First-principles data

| Formula | Symmetry | System | Functional | Theoretical Eg [eV] | experiment |
|---|---|---|---|---|---|
| rutile hafnium dioxide | P4_2/mnm | - | HSEsol | 5.44 | HfO2 (phase not stated): band gap = 5.8 eV |
| NbMo | P2/m | - | WC | 0.00 | - |
| WMo2 | P-3m1 | - | DFT (r2SCAN) | 0.00 | - |
| SiO2 | Pna21 | (100) surface, 5.1 Å film | HSE06@PBE | 7.51 | bulk SiO2 (quartz, P3121): band gap = 9.0 eV (approximate) |
| BiSbSeTe2 | C2/m | sheet, 2 layers | HSE06@PBE | 0.66 | - |
| hexagonal diamond elemental tin | - | (0001)-oriented surface, 11.3 Å film, hydrogen-capped | DFT-PBEsol | 0.00 | bulk Sn (Fd-3m): band gap = 0 eV (at an unstated temperature) |
| K2WBr6 | Fm-3m | - | WC | 0.00 | - |
| gallium(III) arsenide | - | (110)-oriented surface, 4.1 Å film | optB88-vdW | 1.40 | bulk GaAs (F-43m): band gap = 1.42 eV (298 K, direct) |
| YPb2TaO6 | Amm2 | (010) surface, 6.2 Å film | DFT-PBE | 3.31 | - |
| ordered GaAs0.5Sb0.5 | P3m1 | (11-20)-oriented surface, 8.4 Å film | HSEsol | 1.63 | bulk GaAs0.5Sb0.5 (alloy, F-43m): band gap = 0.81 eV |
| ordered Ga0.5Al0.5N | P3m1 | - | DFT (LDA) | 2.73 | - |
| ordered Sc0.75Al0.25N | C2/m | - | DFT (r2SCAN) | 0.63 | - |